BaTe₃O₇ in P2₁/c was studied in r2SCAN, where its calculated band gap equals 3.65 eV. Na₂BaGeO₄ in I4̄2m was studied in r2SCAN, where its energy of formation equals -2.23 eV per atom. Within r2SCAN+rVV10, LiSiS₂ in P2/m is found to have a calculated band gap of 2.31 eV. Mg4Nb2O9 in P-3c1 was studied in HSE06, where its volume equals 10.7 Å³ per atom. As measured, it has a volume of 10.79 Å³/atom (diffraction). Within r2SCAN, Zr₂Al₃C₄ in P6₃/mmc is found to have a volume of 12.0 Å³ per atom. LaOI in P4/nmm was studied in r2SCAN+rVV10, where its lattice thermal conductivity in r2SCAN with dispersion forces at 300 K in the best direction equals 8.52 W/(m K). Within HSE06, on the structure from r2SCAN, Cd₃BeS₄ in Pmn2₁ is found to have an electronic permittivity in HSE06 of 5.14. zhangpeishanite (BaClF) was studied in HSE06, where its calculated least direct gap equals 6.84 eV, its density equals 4.50 g/cm³ and its energy above competing phases equals -40 meV/atom. As measured, BaClF (P4/nmm) has a density of 4.51 g/cm³ (tetragonal, 291 K). Y2PbTe in I41/amd (temperature: 300, mass of: Pb, mass: 127.6) was studied in Boltzmann equation in r2SCAN+rVV10, with Pb's mass set to 127.6, where its mean width of the phonons, as a share of their frequency, at 300 K by the Boltzmann equation in r2SCAN, with one element's mass changed equals 0.52 %, its share of the lattice thermal conductivity that is tunnelling between modes at 300 K by the Boltzmann equation in r2SCAN, with one element's mass changed equals 2.61 %, its share of the heat-carrying phonons' scattering that is by four-phonon collisions at 300 K by the Boltzmann equation in r2SCAN, with one element's mass changed equals 12.9 % and its free path beyond which half of the heat is carried at 300 K by the Boltzmann equation in r2SCAN, with one element's mass changed equals 41.7 nm. Within the Bethe-Salpeter equation for an X-ray absorption spectrum (on r2SCAN's bands), CdMoO₂(PO₄) in P2₁/c (remark: at one of O's 6 sites) is found to have a cross-section at the first peak of the O K edge by the Bethe-Salpeter equation of 0.69 Mb. Within r2SCAN, the (110) surface of bcc Fe in Im-3m is found to have a work function of 4.87 eV. Experiment gives it a work function of 5.12 eV ((110) face). murdochite-type Ni₆MnO₈ (start: r²SCAN) was studied in spin-polarised G₀W₀@r2SCAN, where its margin from the conduction edge up to the lowest empty d level by G0W0 from r2SCAN equals 0.00 eV. Within r2SCAN+rVV10, beta-NaFeO2-type LiGaSe₂ is found to have a net moment of 0.00 μB per atom. Ca₂NbO₄ in Pbam was studied in r2SCAN with the gap of HSE06, with independent particles, where its highest principal long-wave refractive index equals 2.10 and its energy of the single oscillator that stands for its dispersion equals 6.1 eV. Within HSE06, Sb₂OSe₂ in C2/m is found to have a calculated band gap of 1.42 eV. Within r2SCAN, the (011) facet of K₂Mg₂O₃ in P2₁/c is found to have a surface energy of 0.70 J/m². DyNi2B2 in C2/c was studied in phonons alone in r2SCAN, at 300 K, where its mean free path of electrons at 300 K in r2SCAN, with any correction for spin-orbit coupling equals 4.1 nm and its phonon-limited resistivity at 300 K in r2SCAN, with any correction for spin-orbit coupling equals 43.41 μΩ cm. Within r2SCAN+rVV10, Rb2SnAs2O6 in P-3m1 is found to have a net moment of 0.00 μB per atom. Within r2SCAN+rVV10, AgHg₂InSe₄ in Cm is found to have a bulk modulus of 45 GPa. The (105) surface of CaCo2P2 in I4/mmm was studied in r2SCAN, where its surface energy equals 1.17 J/m². Within r2SCAN, TbOsB₂ in Pnma is found to have a density of 12.32 g/cm³, an energy above competing phases of -8 meV/atom and a states at Fermi level of 0.38 per eV per atom. PrAsO₄ in I4₁/amd was studied in r2SCAN (remark: 4f levels left out), where its calculated band gap equals 4.85 eV. Within HSE06, anatase-type ZrO₂ in I4₁/amd is found to have a volume of 14.2 Å³ per atom. When ZrO2 (P21/c) is measured, the volume is 11.72 Å³/atom (diffraction). Within r2SCAN, Zr₄Ir in I4/m is found to have a density of 8.87 g/cm³, an energy above competing phases of 60 meV/atom, a cohesive energy of 6.36 eV/atom and a states at Fermi level of 1.03 per eV per atom.